DFT results

| Crystal | Space group | Case | Theory | Remark | Result | expt. |
|---|---|---|---|---|---|---|
| PtZnAl₄ | I422 | (100)-oriented surface, t_film = 12.3 Å | DFT (LDA) | - | theoretical bandgap energy 0.00 eV | - |
| ordered Hf₀.₅Zr₀.₂₅Ti₀.₂₅O₂ | P2/m | - | DFT-r2SCAN | doubtful: it includes the strain energy of another functional's geometry | E_form -3.70 eV atom⁻¹ | - |
| CSi₃ | P3m1 | (11-20)-oriented surface, t_film = 5.0 Å | Tersoff (force field) | - | surface energy γ 1.07 J m-2 | - |
| TiSiO₄ (titanium orthosilicate) | C2 | substitutional Hf on the Ti site (Hf(Ti)), 1/6 substitution | DFT-PBEsol | doubtful | substitutional energy -0.66 eV | - |
| kieserite-type MgH₂SeO₅ | - | - | DFT-PBE | - | lattice parameter a 6.995 Å; b lattice parameter 8.300 Å; length of lattice vector c 7.755 Å | - |
| FeCoSi₄ | R-3m | - | DFT-PBE | - | lattice parameter a 3.800 Å; length of lattice vector c 18.59 Å | - |
| CrF₂ (chromous fluoride) | P2₁/c | (010)-oriented surface, t_film = 9.3 Å | DFT-PBEsol | - | average distance from each atom to its closest neighbor 1.955 Å; distance between the top and bottom atomic planes of the slab 8.605 Å; separation of the closest pair of atoms 1.935 Å | - |
| wurtzite AlSb | P63mc | (11-20) surface, 8.8 Å film | TPSS | - | ionization potential 5.10 eV | AlSb (phase not stated): ionisation energy = 5.22 eV (photothreshold) |
| NbC | P63/mmc | (11-20) surface, 7.8 Å film | PET-OMAD-S (machine-learned potential) | - | surface energy γ 3.12 J m-2 | NbC (Fm-3m): mean surface energy = 2.35 J/m² |
| In | I4/mmm | (001) surface, 10.8 Å film | DFT-PBEsol | doubtful | D(E) averaged from about 0.2 eV below to about 0.2 eV above EF 0.615 states/eV per atom | - |
| delafossite LaCuO2 | R-3m | (11-20) surface, 7.7 Å film | DFT-r2SCAN | - | average distance from each atom to its closest neighbor 1.921 Å; distance between the top and bottom atomic planes of the slab 5.454 Å; separation of the closest pair of atoms 1.786 Å | - |
| beta-mercury(II) sulfide | - | (110)-oriented surface, t_film = 16.6 Å | DFT (LDA) | doubtful: it includes the strain energy of another functional's geometry | surface energy γ 0.33 J m-2 | - |
| VTaGeSi₃ | P4mm | - | DFT-PBEsol | - | average volume per atom 13.9 Å³ per atom | - |
| ordered In₀.₅Ga₀.₅AlO₃ | R3 | - | RPBE | - | harmonic mean of the directional hole effective masses 2.241 m_0 | - |
| B3N2P | Imm2 | (100) surface, 5.5 Å film | HSE06@PBE | - | E_vac − E_CBM 3.77 eV | - |
| BaSi₂ (barium silicide) | P6/mmm | - | PET-OMAD-S (machine-learned potential) | - | average volume per atom 24.4 Å³ per atom | volume = 26.87 Å³/atom (diffraction) |
| ordered Si₀.₅Ge₀.₅ | Iba2 | (100)-oriented surface, H-passivated thin film, t = 13.5 Å | revPBE | doubtful: it includes the strain energy of another functional's geometry | surface energy referenced to the bulk and molecular H₂ 0.218 J m-2 | - |
| TiSn₂S₃Se₃ | - | 2D form | DFT-PBEsol | doubtful | electron work function 5.79 eV | - |
| Al7AsSb6 | R3m | - | DFT-PBEsol | - | E_form -0.14 eV atom⁻¹ | - |
| In2CS | P3m1 | - | DFT-PBE | - | theoretical occupied-unoccupied gap 0.000 eV | - |
| CrTi3ZrN5 | I4mm | - | DFT-HSE06 | - | theoretical bandgap energy 0.00 eV | - |
| ordered CuIn₀.₅Al₀.₅O₂ | P-3m1 | (11-20)-oriented surface, t_film = 7.7 Å | DFT-PBEsol | - | average distance from each atom to its closest neighbor 1.871 Å; distance between the top and bottom atomic planes of the slab 6.624 Å; separation of the closest pair of atoms 1.790 Å | - |
| WHfTi₂O₈ | P2 | - | revPBE | - | D(E) averaged from about 0.4 eV below to about 0.4 eV above EF 0.438 states/eV per atom; degree of spin polarisation around EF 56.62 %; largest local spin magnetic moment μ_spin 0.390 μB | - |
| Ni12AlGeSi2 | I4/mmm | - | SCAN | doubtful | D(E) averaged from about 0.4 eV below to about 0.4 eV above EF 0.621 states/eV per atom | - |